First-principles data

hybrid DFT (HSE06) predicts that AlBe3CuO5 [P6_3mc] has a calculated direct band gap of 3.78 eV.

hybrid DFT (HSE06) predicts that TeO2 [Fm-3m] has a calculated direct band gap of 3.66 eV, a ρ of 7.14 g/cm^3 and a ΔE vs. competing phases of 507 meV per atom. In the lab, TeO2 (alpha-TeO2 (paratellurite), P41212) shows a smallest direct gap of 3.79 eV (powder, diffuse reflectance spectroscopy). In the lab, TeO2 (paratellurite, P41212) shows a density of 5.99 g/cm³ (298 K).

hybrid DFT (HSE06) predicts that γ-Sn2Bi2O7 has a calculated direct band gap of 4.22 eV, a calculated band gap in the presence of spin-orbit coupling of 3.37 eV, a ρ of 8.56 g/cm^3 and a ΔE vs. competing phases of 30 meV per atom. Experiment gives Sn2Bi2O7 (phase not stated) an optical gap of 2.79 eV (powder, direct-transition Tauc plot, UV-vis diffuse reflectance).

hybrid DFT (HSE06) predicts that ordered In0.75Ga0.25P [Pmn2_1] has a calculated direct band gap of 1.67 eV, a calculated band gap in the presence of spin-orbit coupling of 1.64 eV, a ρ of 4.61 g/cm^3 and a ΔE vs. competing phases of 14 meV per atom. As measured, In0.75Ga0.25P (P63mc) has a band gap of 1.6 eV (nanostructure, 10 K, photoluminescence assigned to band-to-band emission).

DFT (r2SCAN) gives SnRaF6 [R-3] a calculated direct band gap of 6.29 eV.

hybrid DFT (HSE06) gives TlBiSe2 [R-3m] a calculated direct band gap of 0.50 eV and a calculated band gap in the presence of spin-orbit coupling of 0.12 eV.

hybrid DFT (HSE06) gives ZnCd2HgSb4 [P2_1] a calculated direct band gap of 0.68 eV, a ρ of 7.19 g/cm^3 and a ΔE vs. competing phases of 28 meV per atom.

hybrid DFT (HSE06) predicts that Hg3O2 [Cc] has a calculated direct band gap of 2.42 eV.